Calculated properties

DFT (PBEsol) run on umangite (Cu3Se2) finished: volume = 16.9 Å³ per atom; vs experiment: volume = 17.54 Å³/atom (diffraction)
MACE-MPA-0 (machine-learned potential) run on Al12MoTa2W (Pmmm) finished: volume = 14.9 Å³ per atom
DFT (PBEsol) run on Ti3NbCo8 (P-4m2) finished: volume = 11.9 Å³ per atom
DFT (PBE) run on ZrSi2-type HfSi2 finished: volume = 16.4 Å³ per atom; vs experiment: volume = 16.23 Å³/atom (diffraction)
DFT-LDA run on InP finished: volume = 24.8 Å³ per atom; vs experiment: volume = 25.41 Å³/atom (diffraction)
DFT (r2SCAN) run on In3Al3P3Sb2As (Pmm2) finished: volume = 26.1 Å³ per atom
DFT (PBEsol) run on O5VW (Pm) finished: volume = 12.4 Å³ per atom
DFT (r2SCAN) run on GeNi8Si6Sn (Amm2) finished: volume = 12.2 Å³ per atom
DFT (PBEsol) run on Cu3Au-type NaPb3 finished: volume = 28.5 Å³ per atom; vs experiment: volume = 29.13 Å³/atom (diffraction)
PBE+D3(BJ) run on MoTe2 (P21/m) finished: volume = 24.3 Å³ per atom; vs experiment: MoTe2 (P63/mmc): volume = 24.96 Å³/atom (diffraction)
AM05 run on OSZn2 (P4/mmm) finished: volume = 12.9 Å³ per atom
DFT (r2SCAN) run on BaPtSb (P-6m2) finished: volume = 29.8 Å³ per atom
DFT (PBEsol) run on AgAlO2 (Pna21) finished: volume = 12.6 Å³ per atom; vs experiment: volume = 12.73 Å³/atom (diffraction)
PET-MAD-S 1.6 (machine-learned potential) run on Mg3Ru2 (P4132) finished: volume = 16.4 Å³ per atom; vs experiment: volume = 16.63 Å³/atom (diffraction)
DFT (PBE) run on LiNaNbS6Ta (R3) finished: volume = 20.8 Å³ per atom
EAM (force field) run on h-Al2Ti finished: volume = 17.1 Å³ per atom; vs experiment: volume = 16.09 Å³/atom (diffraction)